Calculated properties

When 3R-LaCuO2 is calculated with AM05, the cell parameter a is 3.827 Å and the c is 16.825 Å. As measured, LaCuO2 (R-3m) has a = 3.833, c = 17.092 Å (delafossite). We ran OFR2 on HfPtSn (F-43m) and found that its cell volume per atom is 20.9 A^3/atom. Experimentally, it has a volume of 20.94 Å³/atom (diffraction). We ran r2SCAN0 on tetragonal ZnF2 and found that its highest Γ-point phonon frequency including LO-TO splitting is 538 cm⁻¹. We ran optB86b-vdW on chalcopyrite AgAlS2 and found that its enthalpy of formation is -0.80 eV per atom. We ran DFT (r2SCAN) on scheelite-type NaIO4 and found that its E_coh is 2.97 eV per atom. When Mg10Si3O14(OH)4 (Pnn2) is calculated with PBE+D3, the G_iso is 93.5 GPa, the polycrystalline Young's modulus E is 231 GPa, the orientation-averaged Poisson's ratio is 0.234, the elastic constant C11 is 268 GPa, the elastic constant C12 is 67.5 GPa and the elastic constant C13 is 90.7 GPa. As measured, Mg10Si3O14(OH)4 (superhydrous B, Pnnm) has a shear modulus of 96.99 GPa (Hill average of single-crystal elastic constants) and a Poisson's ratio of 0.24 (Hill average of single-crystal elastic constants). We ran AM05 on MgAgAs-type ErPdSb and found that its enthalpy of formation is -1.13 eV per atom. We ran r2SCAN+rVV10 on pyrite-type MnTe2 (Pa-3) and found that its E_coh is 3.23 eV per atom. When rock-salt CrN (Fm-3m) is calculated with optB86b-vdW, the G_iso is 155 GPa, the polycrystalline Young's modulus E is 389 GPa and the orientation-averaged Poisson's ratio is 0.253. Experiment gives it a Young's modulus of 400 GPa (B1-NaCl). Experiment gives CrN (Fm-3m) a Poisson's ratio of 0.22 (film). When TaCl3 (C2/m) is calculated with MACE-MPA-0 (a learned potential that was trained on PBE), at its own relaxed structure and not DFT's, the enthalpy of formation is -1.15 eV per atom. As measured, TaCl3 (phase not stated) has a formation enthalpy of -553.5 kJ/mol (298 K). When ZB InP is calculated with HSE06+D3 (remark: of the electrons alone, at long wavelengths), the refractive index is 2.98 and the double refraction is 0.000. When InP (F-43m) is measured, the refractive index is 3.1. We ran DFT (LDA) on ilmenite NiTiO3 and found that its spin magnetic moment of Ni is 1.36 Bohr magnetons. When it is measured, the ordered moment is 2.3 μB (for Ni, neutron diffraction). We ran revPBE+D3 on Ce15B8N25 (R-3c) and found that its magnetic moment per atom is 0.02 μB per atom. We ran DFT-PBEsol on Ba3NiTa2O9 (P-3m1) and found that its spin magnetic moment of Ni is 1.58 Bohr magnetons. When OsGe2 (C2/m) is calculated with rVV10, the cell parameter a is 9.185 Å, the cell length b is 3.171 Å, the c is 7.851 Å and the lattice angle β is 119.18 degrees. We ran AFQMC on AsI3 (R-3) (on the r2SCAN+rVV10 structure) and found that its E_coh is 2.01 eV per atom. When it is measured, the cohesive energy is 1.76 eV per atom (heats of formation). When wakefieldite-(Nd) (NdVO4) is calculated with vdW-DF-cx, the enthalpy of formation is -3.09 eV per atom. When tetragonal V5Si3 is calculated with revPBE, the spin magnetic moment of V is 0.00 Bohr magnetons. When paraelectric SbSI is calculated with HSE06+D3, the calculated energy band gap is 2.19 eV. Experiment gives it an optical gap of 1.95 eV (paraelectric, 300 K, optical absorption edge). When RbCu2VS4 (Ama2) (on the r2SCAN structure) is calculated with r2SCANh, the calculated energy band gap is 1.96 eV. As measured, RbCu2VS4 (Ama2) has a band gap of 1.45 eV (optical measurement). When NbIr (P4/mmm) is calculated with HSEsol, the B0 is 305 GPa. In the lab, it shows a bulk modulus of 301 GPa (CuAu type). When LiMnPO4 (Pnma) is calculated with r2SCAN0 (remark: in its own antiferromagnetic order), the magnetic moment per atom is 0.00 μB per atom. When corundum-type Ti2O3 (R-3c) is calculated with optB86b-vdW, the G_iso is 88.8 GPa, the polycrystalline Young's modulus E is 235 GPa, the orientation-averaged Poisson's ratio is 0.326, the elastic constant C11 is 345 GPa, the elastic constant C12 is 170 GPa and the elastic constant C13 is 171 GPa. As measured, it has a shear modulus of 94.5 GPa and a Poisson's ratio of 0.303 (α-Al2O3 type, 300 K, Hill average of single-crystal constants, ultrasonic pulse). When BaAl4Se7 (Pc) is calculated with hybrid DFT (HSE06), the calculated smallest direct gap is 3.47 eV.